First-principles data

1. InAl2As3 in Cc, #9: the RPA on the bulk modulus (on r²SCAN's orbitals) B_RPA 70.7 GPa
2. CdAl4As4S in R3m, #160: the RPA on the bulk modulus (on r²SCAN's orbitals) B_RPA 72.1 GPa
3. TaPd in P4/nmm, #129: the RPA on the bulk modulus (on r²SCAN's orbitals) B_RPA 233 GPa
4. Th5AsS4 in Immm, #71: the RPA on the bulk modulus (on r²SCAN's orbitals) B_RPA 127 GPa
5. BaZnO2 in P3_121, #152: the RPA on the bulk modulus (on r²SCAN's orbitals) B_RPA 97 GPa
6. RaHfO3 in Pm-3m, #221: the RPA on the bulk modulus (on r²SCAN's orbitals) B_RPA 172.1 GPa
7. Cu2Al2Te3Se in C2, #5: the RPA on the bulk modulus (on r²SCAN's orbitals) B_RPA 64.3 GPa
8. AcNbO4 in I41/a: the RPA on the bulk modulus (on r²SCAN's orbitals) B_RPA 107 GPa
9. Sc4GeSe3 in I4/mmm, #139: the RPA on the bulk modulus (on r²SCAN's orbitals) B_RPA 85.9 GPa
10. BaNiO2 in Cmcm: the RPA on the bulk modulus (on r²SCAN's orbitals) B_RPA 84.2 GPa
11. Hf3PbC2 in P63/mmc: the RPA on the bulk modulus (on r²SCAN's orbitals) B_RPA 165 GPa
12. B2 ScIr in Pm-3m, #221: the RPA on the bulk modulus (on r²SCAN's orbitals) B_RPA 184 GPa
13. Sc2SeS in R3m: the RPA on the bulk modulus (on r²SCAN's orbitals) B_RPA 98.1 GPa
14. ScZr2N3 in C2/m, #12: the RPA on the bulk modulus (on r²SCAN's orbitals) B_RPA 249 GPa
15. HfTa2B4 in Immm, #71: the RPA on the bulk modulus (on r²SCAN's orbitals) B_RPA 288 GPa
16. Ba3(AsO4)2 in R-3m, #166: the RPA on the bulk modulus (on r²SCAN's orbitals) B_RPA 81 GPa
17. α-B6O: the RPA on the bulk modulus (on r²SCAN's orbitals) B_RPA 231 GPa [lab value: bulk modulus 230 GPa (polycrystal)]
18. TiGa2 in I4_1/amd, #141: the RPA on the bulk modulus (on r²SCAN's orbitals) B_RPA 113 GPa
19. Nb2TeSe2 in P21/m: the RPA on the bulk modulus (on r²SCAN's orbitals) B_RPA 79 GPa
20. BiScO4 in P2/c, #13: the RPA on the bulk modulus (on r²SCAN's orbitals) B_RPA 155.7 GPa
21. TiTaSi in Fmmm, #69: the RPA on the bulk modulus (on r²SCAN's orbitals) B_RPA 182 GPa
22. Th2IrAu in R-3m, #166: the RPA on the bulk modulus (on r²SCAN's orbitals) B_RPA 99.6 GPa
23. Ba4Hf3O10 in I4/mmm, #139: the RPA on the bulk modulus (on r²SCAN's orbitals) B_RPA 147.6 GPa
24. RbInBr2 in R-3m, #166: the RPA on the bulk modulus (on r²SCAN's orbitals) B_RPA 18 GPa